{"formula": "SnGe5N8", "sg": "Pm", "xc": "r2SCAN", "shortest Sn nearest-neighbour distance [angstrom]": 1.962, "d_max from Sn to its first coordination shell [angstrom]": 2.024}
{"formula": "cubic perovskite LaAlO₃", "case": "(001) biaxial strain, ε = -0.5%", "xc": "LAK", "cell volume per atom [Å^3/atom]": 11.0, "expt.": "unstrained LaAlO3 (Pm-3m): volume 11.11 Å³/atom (diffraction)"}
{"formula": "CdI2-type MgBr₂", "sg": "P-3m1, #164", "case": "+1% biaxial (0001) strain at constant perpendicular cell length", "xc": "GW (G0W0 from PBE)", "calculated energy gap [eV]": 6.29, "expt.": "unstrained MgBr2 (P-3m1): band gap 8.2 eV"}
{"formula": "rock-salt CaTe", "xc": "r2SCAN", "temperature of fusion (T_fus) [K]": 2207}
{"formula": "AgCo", "sg": "R-3m, #166", "xc": "PBEsol", "remark": "doubtful", "lattice parameter c [angstrom]": 13.30}
{"formula": "K₅NaSe₃", "sg": "P-62m, #189", "case": "at 3 GPa", "xc": "PBE", "lattice parameter a [angstrom]": 8.658, "lattice parameter c [angstrom]": 4.326, "density [g/cm^3]": 2.693, "mean distance to the closest neighbouring atom [angstrom]": 3.008, "shortest Na nearest-neighbour distance [angstrom]": 2.693, "d_max from Na to its first coordination shell [angstrom]": 2.693}
{"formula": "Sn₂NBr", "case": "sheet, uniaxially strained in-plane by -0.8%, normal to a shortest lattice vector", "xc": "PBE", "lattice parameter a [angstrom]": 3.690, "b [angstrom]": 4.704, "mean distance to the closest neighbouring atom [angstrom]": 2.387, "thickness excluding van der Waals radii [angstrom]": 8.642, "shortest N nearest-neighbour distance [angstrom]": 2.228, "d_max from N to its first coordination shell [angstrom]": 2.289}
{"formula": "MoNbSi₄", "sg": "Amm2, #38", "xc": "PBEsol", "cell volume per atom [Å^3/atom]": 14.0}